Computed values

Within DFT (PBEsol), MgSnSi₂O₇ (C2) is found to have a volume of 11.4 Å³/atom.
Within PET-OMat-S (machine-learned potential), Mo2RuN3 (P-6m2) is found to have a volume of 10.3 Å³/atom.
Li₂Ag₄O₃ (P-3m1) (at 2 GPa) was studied in DFT (PBEsol), where its volume equals 12.2 Å³/atom.
Within DFT (PBE), Si₃Ge₁₃ (P3m1) is found to have a volume of 23.1 Å³/atom.
Na₂Re₂AsP (P4mm) (-1.5% biaxial strain in the (001) plane) was studied in PET-OMat-S (machine-learned potential), where its volume equals 18.8 Å³/atom.
LiBiO3 (C2/m) was studied in MACE-MPA-0 (machine-learned potential), where its volume equals 14.1 Å³/atom.
ScNbSi₂ (Pmc2₁) (-1.5% biaxial strain in the (001) plane) was studied in PET-OMat-S (machine-learned potential), where its volume equals 16.2 Å³/atom.
Ge₃Si (Pmn2₁) (-0.75% uniaxial strain along [001]) was studied in GFN1-xTB (tight binding), where its volume equals 23.6 Å³/atom.
Rb₂PtC₂ (P-3m1) was studied in DFT (PBE), where its volume equals 27.2 Å³/atom. In experiments on Rb2PtC2 (P-3m1), the volume is 26.08 Å³/atom (diffraction).
Within RPBE, RbAlO₂ (Fd-3m) (+1.6% biaxial strain in the (001) plane) is found to have a volume of 17.4 Å³/atom. Experimentally, unstrained RbAlO2 (Fd-3m) has a volume of 15.47 Å³/atom (diffraction).
Within DFT (PBE), Ca₃Cr₄Ga₄ (I-43m) is found to have a volume of 20.8 Å³/atom.
Within rev-vdW-DF2, MoReS₂Te₂ (P-6m2) is found to have a volume of 21.2 Å³/atom.
Within DFT (PBEsol), TiC (P63mc) is found to have a volume of 11.5 Å³/atom. In the lab, TiC (Fm-3m) shows a volume of 10.13 Å³/atom (diffraction).
AlN (Fm-3m) (+1% uniaxial strain along [111]) was studied in SevenNet-l3i5 (machine-learned potential), where its volume equals 8.5 Å³/atom. When unstrained AlN (P63mc) is measured, the volume is 10.43 Å³/atom (diffraction).
CsInHf₂Se₆ (Amm2) (at 4 GPa) was studied in DFT (PBEsol), where its volume equals 26.6 Å³/atom.
kochkarite (PbBi₄Te₇) (P-3m1) was studied in PBE+D3(BJ), where its volume equals 33.6 Å³/atom.
Within r2SCAN+D3(BJ), cubic As₂O₃ is found to have a volume of 16.2 Å³/atom. As measured, it has a volume of 16.97 Å³/atom (295 K, diffraction).
Within DFT (PBEsol), TaMoN (P4/nmm) is found to have a volume of 12.2 Å³/atom. Experimentally, it has a volume of 12.34 Å³/atom (diffraction).
Janus SnSSe (P3m1) was studied in PBE+D3(BJ), where its volume equals 24.0 Å³/atom.
Within DFT-LDA, Mg₂GeSiN₄ (Pc) is found to have a volume of 11.0 Å³/atom.
Within DFT (PBEsol), MgZnSn₂O₆ (R3) (+3.6% biaxial strain in the (0001) plane) is found to have a volume of 11.9 Å³/atom.
Mo₆SnS₈ (R-3) (-0.8% uniaxial strain along [0001]) was studied in PET-MAD-S 1.6 (machine-learned potential), where its volume equals 18.9 Å³/atom. Experimentally, unstrained Mo6SnS8 (R-3) has a volume of 18.39 Å³/atom (diffraction).
InAl2BP4 (P3m1) (+1.5% uniaxial strain along [0001]) was studied in GFN1-xTB (tight binding), where its volume equals 20.4 Å³/atom.
rutile HfO₂ (P4₂/mnm) (-1.5% biaxial strain in the (001) plane) was studied in DFT (PBE), where its volume equals 12.6 Å³/atom. When unstrained HfO2 (P21/c) is measured, the volume is 11.53 Å³/atom (diffraction).
Within DFT (r2SCAN), bcc Sb is found to have a volume of 26.9 Å³/atom. In the lab, Sb (R-3m) shows a volume of 30.21 Å³/atom (299 K, diffraction).
Cd₄S₃Se (P3m1) (-1% biaxial strain in the (0001) plane) was studied in DFT (PBE), where its volume equals 26.7 Å³/atom.
Co2Pd (P-3m1) (-1% biaxial strain in the (0001) plane) was studied in MACE-MPA-0 (machine-learned potential), where its volume equals 12.5 Å³/atom.
Within DFT (PBEsol), TiTaO₄ (P-4m2) (at 16 GPa) is found to have a volume of 9.4 Å³/atom.
Within SevenNet-l3i5 (machine-learned potential), Fe₂Co₇Ni (P3m1) (+4.5% biaxial strain in the (0001) plane) is found to have a volume of 11.1 Å³/atom.
Within PET-MAD-S 1.6 (machine-learned potential), PbCd₂F₆ (I4/mmm) (+3% biaxial strain in the (001) plane) is found to have a volume of 14.8 Å³/atom.
Within SevenNet-l3i5 (machine-learned potential), Ga2S2Te (I41md) (+2.4% biaxial strain in the (001) plane) is found to have a volume of 28.0 Å³/atom.
CdSbTe₃ (C2/m) was studied in PBE+D3(BJ), where its volume equals 32.7 Å³/atom.